Q: What does LDA give for Zn-doped Al0.75Sc0.25N in the planar-constrained layered hexagonal phase (12.5% cation substitution, compensating vacancies at 4.17% of N sites) (relaxed lattice parameters and positions (zero stress), one Al30Sc12Zn6N46 SQS, no configurational averaging) (remark: not checked against measurements)?
A: The cell length a is 3.397 Å and the unit-cell dimension along the c axis is 4.239 Å.

Task: estimate the LDA result for Zr-doped anatase TiO2 (1 Zr replacing Ti per 8 f.u.) ((001)-oriented film under 0% biaxial strain, space group P-42m, axes of the ideal anatase cell with a ≤ b) (remark: not checked against measurements).
Answer: a-axis length 3.768 Å, b-axis lattice constant 3.768 Å, length of lattice vector c 9.634 Å and formula unit volume Vfu 34.20 Å^3

Q: What does r²SCAN give for C15 ZrMo2 (Fd-3m, cubic)?
A: The cell length a is 7.5942 Å.
Experimentally, it has a = 7.596 Å (C15).

Task: estimate the r2SCAN+rVV10 result for HfO2:Si (Pca2₁, Si on 6.25% of cation sites) ((001) film, biaxial strain ε = +1%, one quasi-random cation arrangement in a Hf30Si2O64 cell) (remark: not checked against measurements; the polar phase is strongly distorted).
Answer: cell length a 5.323 Å, b lattice parameter 5.037 Å and unit-cell dimension along the c axis 4.996 Å

Task: estimate the r²SCAN result for vacancy-compensated Ga-doped Zn0.67Mg0.33O in the layered hexagonal phase, kept flat, with 12.5% Ga and 6.25% vacancies per cation site (relaxed lattice parameters and positions (zero stress), one Zn23Mg16Ga6O48 SQS, no configurational averaging) (remark: not checked against measurements).
Answer: cell length a 3.440 Å and unit-cell dimension along the c axis 4.313 Å

Q: What does r²SCAN give for cubic Cd1 La4 Ru1 (F-43m, cubic)?
A: The cell length a is 14.211 Å.

Task: estimate the GGA-PBEsol result for orthorhombic B2 Co1 Mo2 (Immm, orthorhombic).
Answer: cell length a 3.1454 Å, b lattice parameter 4.5181 Å and length of lattice vector c 7.0483 Å
When it is measured, a = 3.166, b = 4.568, c = 7.091 Å (powder XRD, on the paper's own axes).

Q: What does LDA give for vacancy-compensated Hf-doped AlN in the layered hexagonal phase, kept flat, with 6.25% Hf and 2.08% vacancies per cation site (relaxed lattice parameters and positions (zero stress), one Al44Hf3N48 SQS, no configurational averaging) (remark: not checked against measurements)?
A: The cell length a is 3.303 Å and the unit-cell dimension along the c axis is 4.164 Å.

Task: estimate the HSE result for polar orthorhombic (Pca21) ZrO2 with N on 1.56% of the anion sites and F on 1.56% of the anion sites (fully relaxed Zr32O62NF supercell) (remark: not checked against measurements).
Answer: cell length a 5.269 Å, b lattice parameter 5.061 Å and unit-cell dimension along the c axis 5.091 Å

Task: estimate the r2SCAN+rVV10 result for wurtzite GaN with Sc on 25% of the cation sites ((0001) film at +1% biaxial strain, one quasi-random Ga36Sc12N48 cell) (remark: not checked against measurements).
Answer: cell length a 3.300 Å and unit-cell dimension along the c axis 5.145 Å

Task: estimate the r²SCAN result for orthorhombic B3 V2 (Cmcm, orthorhombic).
Answer: cell length a 3.0221 Å, b lattice parameter 18.3334 Å and length of lattice vector c 2.9694 Å
In the lab, B3 V2 (Cmcm) shows a = 3.06, b = 18.429, c = 2.984 Å (diffraction, on the paper's own axes).

Q: What does LDA give for Mg-doped polar orthorhombic HfO2 (Pca2₁) with Mg on 3.12% of cation sites and charge-compensating vacancies on 1.56% of O sites ((001) film, biaxial strain ε = 0%, one quasi-random cation arrangement in a Hf31MgO63 cell) (remark: not checked against measurements)?
A: The cell length a is 5.174 Å, the b lattice parameter is 4.975 Å and the unit-cell dimension along the c axis is 5.008 Å.